Computed values

crystal; space group; method; result; lab value
double perovskite MoNiBa2O6; -; DFT-HSE06; largest magnitude of the magnetisation integrated over one Ni-centred atomic sphere 1.74 μ_B; ordered moment 2.04 μB (for Ni, neutron powder diffraction)
TcCoO5; C2/c; DFT-HSE06; largest magnitude of the magnetisation integrated over one Co-centred atomic sphere 2.79 μ_B; -
VMgSrF6; P-31c; DFT-HSE06; largest magnitude of the magnetisation integrated over one V-centred atomic sphere 2.29 μ_B; -
CoAcSbO6; C2; DFT-HSE06; largest magnitude of the magnetisation integrated over one Co-centred atomic sphere 0.97 μ_B; -
β-CuAgPO4; -; DFT-HSE06; largest magnitude of the magnetisation integrated over one Cu-centred atomic sphere 0.77 μ_B; -
VCrNaCl6; P-31c; DFT-HSE06; "largest magnitude of the magnetisation integrated over one Cr-centred atomic sphere 2.82 μ_B; largest magnitude of the magnetisation integrated over one V-centred atomic sphere 2.49 μ_B"; -
Cu2Ti3WP6O24; P1; DFT-HSE06; largest magnitude of the magnetisation integrated over one W-centred atomic sphere 0.91 μ_B; -
Mn3TeO6; R-3; DFT-HSE06; largest magnitude of the magnetisation integrated over one Mn-centred atomic sphere 4.20 μ_B; -